Within PET-MAD-S 1.6 (machine-learned potential), NbW$_{5}$CN$_{5}$ (Pm) is found to have a mean atomic volume of 10.3 Å3/atom.

W$_{3}$Mo$_{2}$S$_{10}$ (Cm) was studied in HISS, where its calculated E$_{g}$ equals 1.54 eV.

the Ir$_{3}$Ni (11$\bar{2}$0) surface (P$\bar{6}$m2) (t$_{film}$ = 4.0 Å) was studied in DFT-r2SCAN, where its density of states N(E) averaged over approximately E$_{F}$ ± 0.2 eV equals 1.663 states/eV per atom.

BaLa$_{2}$Se$_{3}$ (P$\bar{3}$m1) was studied in BLYP, where its density of states N(E) averaged over approximately E$_{F}$ ± 0.4 eV equals 0.556 states/eV per atom.

The (10-10) surface of Hf2GaN (P63/mmc) (13.8 Å film) was studied in rev-vdW-DF2, where its vacuum work function equals 4.07 eV.

Ca$_{4}$Tl$_{4}$S$_{4}$BrCl$_{3}$ (R3m) was studied in DFT-HSE06 (remark: doubtful: it includes the strain energy of another functional's geometry), where its mixing energy relative to CaTlSCl and CaTlSBr in the R3m structure equals 0.142 meV per atom.

Within DFT-PBEsol, the Zr$_{2}$N$_{2}$O (101) surface (I4/mmm) (t$_{film}$ = 7.5 Å) is found to have a surface energy per unit area of 1.03 J/m2.

Within DFT-r2SCAN, a neutral P self-interstitial in In$_{3}$Al$_{5}$PAs$_{7}$ (Pm) (calculated in a cell of 32 atoms) is found to have a max. displacement of host atoms of 0.673 Å.

In experiments on CrB (Cmcm), the volume is 8.55 Å³/atom (diffraction). Within DFT-PBEsol, orthorhombic CrB is found to have a mean atomic volume of 8.1 Å3/atom.

Within DFT-PBEsol, the L12 Fe$_{3}$Ni (111) surface (Pm$\bar{3}$m) (t$_{film}$ = 8.0 Å) is found to have an average nearest-neighbor distance ⟨d$_{NN}$⟩ of 2.455 Å, a z$_{max}$ − z$_{min}$ of the slab's atomic positions of 6.141 Å and a shortest interatomic distance of 2.447 Å.

Within SevenNet-l3i5 (machine-learned potential), a neutral Ca vacancy in CaMg$_{11}$Pd (C2/m) (52-atom supercell, referenced to the pure elements) is found to have a formation energy of 1.78 eV.

Within PET-OMat-S (machine-learned potential), S-site B in a sheet of CoTeS (site fraction 1/12) is found to have a ΔE$_{sub}$ of 2.03 eV.

A (010) surface slab of CuGeSiP$_{3}$ (ca. 8 Å thick, in the ordered crystal's own setting, outermost P sites occupied by Sb) was studied in DFT-r2SCAN, where its calculated E$_{g}$ equals 0.00 eV.

Within PET-OMAD-S (machine-learned potential), MgSiSbAs (I2$_{1}$2$_{1}$2$_{1}$) is found to have a mean atomic volume of 26.4 Å3/atom.

Within DFT-PBEsol, the (10-10) surface of BaSr (P-3m1) (3.7 Å film) is found to have a surface energy per unit area of 0.42 J/m2.

Nb-site Ti (14-fold site) in Nb$_{6}$CP$_{2}$ (C2/m) (site fraction 1/18) was studied in r2SCAN+SOC, where its density of states N(E) averaged over approximately E$_{F}$ ± 0.4 eV equals 0.429 states/eV per atom.

Within DFT-PBEsol, a neutral C-on-N antisite in Sc$_{4}$CN (P2/m) (calculated in a cell of 24 atoms) is found to have a mean outward relaxation of the nearest neighbours around the defect of 0.022 Å and a max. displacement of host atoms of 0.026 Å.

the Mn$_{2}$PAs (100) surface (Pmn2$_{1}$) (t$_{film}$ = 9.7 Å) was studied in DFT-HSE06 (remark: doubtful: it includes the strain energy of another functional's geometry), where its surface energy per unit area equals 0.76 J/m2.

Within PET-OMat-S (machine-learned potential), AgCuIn$_{2}$Te$_{4}$ (I$\bar{4}$2m) is found to have a mean atomic volume of 33.0 Å3/atom.

Within optB88-vdW, the PtSnTe (100) surface (Pca2$_{1}$) (t$_{film}$ = 6.5 Å) is found to have a vacuum work function of 4.36 eV.

Ta$_{5}$TiFe$_{2}$ (P$\bar{4}$m2) was studied in AM05, where its calculated E$_{g}$ equals 0.00 eV.

Na4NpO5 (I4/m) was studied in PBEsol+U, where its calculated E$_{g}$ equals 2.96 eV.

Within r2SCAN+rVV10, a freestanding sheet of MnCoTe$_{2}$ (P$\bar{4}$m2) (3 monolayers) is found to have a density of states N(E) averaged over approximately E$_{F}$ ± 0.2 eV of 0.557 states/eV per atom, a spin polarization ratio near the Fermi energy of 7.61 % and a largest on-site spin moment of 3.671 Bohr magnetons.

Pb-site Sb in PbCd$_{3}$SSe$_{3}$ (Pmm2) (site fraction 1/4) was studied in r2SCAN+rVV10 (remark: doubtful: it includes the strain energy of another functional's geometry), where its ΔE$_{sub}$ equals 1.13 eV.